Calculated properties

compound; symmetry; case; method; result; lab value
Ca2ThS4; Cmmm; -4.5% uniaxial strain along [001]; DFT-r2SCAN; "unit cell dimension a 8.159 Å; lattice constant b 11.69 Å; c 3.954 Å; crystal density 3.880 g/cm3; average distance from each atom to its closest neighbor 2.793 Å; shortest Th–X distance (X in the first shell) 2.762 Å"; -
tantalum monoxide; R-3m; at 4 GPa; DFT-r2SCAN; "unit cell dimension a 2.791 Å; c 9.636 Å; crystal density 15.10 g/cm3; average distance from each atom to its closest neighbor 2.275 Å; shortest Ta–X distance (X in the first shell) 2.275 Å; maximum first-shell Ta–neighbour separation r_max 2.275 Å"; -
SnN2; Pa-3; -; DFT-r2SCAN; "unit cell dimension a 5.087 Å; crystal density 7.404 g/cm3; average distance from each atom to its closest neighbor 1.722 Å; mean N NN distance 1.483 Å"; a = 5.068 Å
Ta2NbWRu2; Cmmm; -1.5% uniaxial strain along [001]; DFT-r2SCAN; "unit cell dimension a 4.490 Å; lattice constant b 13.61 Å; c 3.139 Å; crystal density 14.56 g/cm3; average distance from each atom to its closest neighbor 2.735 Å; shortest Ru–X distance (X in the first shell) 2.734 Å"; -